First-principles data

compound  space group  case  functional  result  experiment
PbSiGe2  P-4m2  -3% uniaxial strain along [110]  DFT (PBEsol)  lattice constant a 4.111 Å; c 24.27 Å; calculated density 6.168 g/cm3; average nearest-neighbor distance 2.513 Å; shortest Ge–X distance (X in the first shell) 2.437 Å; first-shell Ge bond distance (max.) 2.687 Å  -
Ti2MoN3  I4/mmm  at 16 GPa  DFT (PBEsol)  lattice constant a 2.951 Å; c 12.51 Å; calculated density 7.124 g/cm3; average nearest-neighbor distance 2.065 Å; shortest N–X distance (X in the first shell) 2.058 Å; first-shell N bond distance (max.) 2.128 Å  -
Cd4S2SeTe  P3m1  -  DFT (PBEsol)  lattice constant a 4.269 Å; c 14.00 Å; calculated density 5.415 g/cm3; average nearest-neighbor distance 2.570 Å  -
GaBNP  P-6m2  -  rev-vdW-DF2  lattice constant a 3.594 Å; c 5.418 Å; calculated density 3.438 g/cm3; average nearest-neighbor distance 2.075 Å  -
Ca2F3Cl  R3m  under an applied pressure of 2 GPa  DFT (PBE)  lattice constant a 3.866 Å; c 23.34 Å; calculated density 2.846 g/cm3; average nearest-neighbor distance 2.367 Å  -
scandium indium aluminum arsenide ScInAl2As4  P3m1  under biaxial strain of +1.5% in the (0001) plane  DFT-LDA  lattice constant a 4.164 Å; c 26.95 Å; calculated density 4.215 g/cm3; average nearest-neighbor distance 2.509 Å; shortest As–X distance (X in the first shell) 2.437 Å; first-shell As bond distance (max.) 2.629 Å  -
SbNbTe4  P-6m2  under an applied pressure of 2 GPa  PBE+D3(BJ)  lattice constant a 3.605 Å; c 13.96 Å; calculated density 7.660 g/cm3; average nearest-neighbor distance 2.905 Å; shortest Sb–X distance (X in the first shell) 3.030 Å; first-shell Sb bond distance (max.) 3.030 Å  -
calcite-type InBO3  R-3c  under biaxial strain of -0.5% in the (0001) plane  DFT (PBEsol)  lattice constant a 4.832 Å; c 15.54 Å; calculated density 5.505 g/cm3; average nearest-neighbor distance 1.538 Å; shortest B–X distance (X in the first shell) 1.381 Å; first-shell B bond distance (max.) 1.381 Å  unstrained InBO3 (G0_1 (calcite type), R-3c): a = 4.78, c = 15.49 Å
ScBiO3  Cc  -3.6% biaxial strain in the (100) plane  DFT (PBEsol)  lattice constant a 10.01 Å; b 5.575 Å; c 9.661 Å; calculated density 7.789 g/cm3; average nearest-neighbor distance 2.088 Å; shortest O–X distance (X in the first shell) 2.050 Å  -
scandium aluminum oxide ScAlO3  R3c  -  DFT (PBEsol)  lattice constant a 5.070 Å; c 13.14 Å; calculated density 4.085 g/cm3; average nearest-neighbor distance 1.913 Å; shortest Sc–X distance (X in the first shell) 2.057 Å; first-shell Sc bond distance (max.) 2.195 Å  ScAlO3 (perovskite, Pnma): density 4.28 g/cm³
ScCu2InO4  P2/m  +1% biaxial strain in the (001) plane  DFT (PBE)  lattice constant a 5.804 Å; b 3.336 Å; c 6.059 Å; calculated density 5.230 g/cm3; average nearest-neighbor distance 1.930 Å; shortest In–X distance (X in the first shell) 2.207 Å  -
SnSiSe4  C2  -  DFT (PBEsol)  lattice constant a 5.781 Å; b 11.76 Å; c 10.84 Å; calculated density 4.191 g/cm3; average nearest-neighbor distance 2.354 Å; lattice parameter β (conventional cell) 95.44 °  -
delafossite CuTaN2  R-3m  under biaxial strain of +0.8% in the (10-10) plane  r2SCAN meta-GGA  lattice constant a 3.138 Å; c 17.57 Å; calculated density 9.002 g/cm3; average nearest-neighbor distance 1.924 Å; shortest Ta–X distance (X in the first shell) 2.099 Å; first-shell Ta bond distance (max.) 2.109 Å  unstrained CuTaN2 (R-3m): a = 3.136, c = 17.438 Å (293 K, diffraction)
TiSi5C6  P3m1  uniaxial [11-20] strain of -1%  DFT (PBEsol)  lattice constant a 3.110 Å; c 15.47 Å; calculated density 3.357 g/cm3; average nearest-neighbor distance 1.896 Å; shortest Ti–X distance (X in the first shell) 1.974 Å; first-shell Ti bond distance (max.) 2.060 Å  -
beta-Y2Si2O7  -  under biaxial strain of +1.5% in the (100) plane  DFT (PBEsol)  lattice constant a 6.785 Å; b 9.100 Å; c 4.811 Å; calculated density 3.963 g/cm3; average nearest-neighbor distance 1.753 Å; shortest O–X distance (X in the first shell) 1.640 Å  Y2Si2O7 (C2/m): a = 6.875, b = 8.97, c = 4.721 Å (powder diffraction, on the paper's own axes); unstrained Y2Si2O7 (keiviite, monoclinic, thortveitite group, C2/m): density 4.05 g/cm³
NbHf3O8  P2/m  +2% uniaxial strain along [010]  r2SCAN meta-GGA  lattice constant a 4.801 Å; b 3.227 Å; c 9.577 Å; calculated density 8.465 g/cm3; average nearest-neighbor distance 2.058 Å; shortest Hf–X distance (X in the first shell) 2.057 Å  -
Mo4SSe7  P3m1  +0.5% biaxial strain in the (0001) plane  PBE+D3(BJ)  lattice constant a 3.275 Å; c 25.21 Å; calculated density 6.871 g/cm3; average nearest-neighbor distance 2.509 Å; shortest Se–X distance (X in the first shell) 2.525 Å; first-shell Se bond distance (max.) 2.534 Å  -
gallium aluminum antimonide GaAl2Sb3  Imm2  uniaxial [010] strain of -1%  DFT (PBE)  lattice constant a 4.410 Å; b 13.08 Å; c 6.245 Å; calculated density 4.508 g/cm3; average nearest-neighbor distance 2.686 Å; shortest Ga–X distance (X in the first shell) 2.683 Å  -
Au3Ag5 intermetallic  Pm  uniaxial [100] strain of +2%  DFT (PBEsol)  lattice constant a 6.992 Å; b 2.831 Å; c 6.819 Å; calculated density 13.93 g/cm3; average nearest-neighbor distance 2.831 Å; shortest Au–X distance (X in the first shell) 2.831 Å  -
molybdenum nickel carbide Mo3NiC2  P63/mmc  -  DFT (PBE)  lattice constant a 3.014 Å; c 18.10 Å  -
AgCuNiSn intermetallic  F-43m  -  DFT (PBEsol)  lattice constant a 6.190 Å; calculated density 9.769 g/cm3; average nearest-neighbor distance 2.680 Å  -
CuIn5O8  F-43m  -  r2SCAN meta-GGA  lattice constant a 9.087 Å; calculated density 6.778 g/cm3; average nearest-neighbor distance 2.126 Å; shortest Cu–X distance (X in the first shell) 2.101 Å; first-shell Cu bond distance (max.) 2.101 Å  -
InGaS2  P-6m2  -  PBE+D3(BJ)  lattice constant a 3.729 Å; c 15.79 Å; calculated density 4.344 g/cm3; average nearest-neighbor distance 2.441 Å  -
Co3GeSnS2  R-3m  -  DFT (PBEsol)  lattice constant a 5.115 Å; c 12.97 Å; calculated density 7.325 g/cm3; average nearest-neighbor distance 2.269 Å; shortest Co–X distance (X in the first shell) 2.142 Å; first-shell Co bond distance (max.) 2.142 Å  -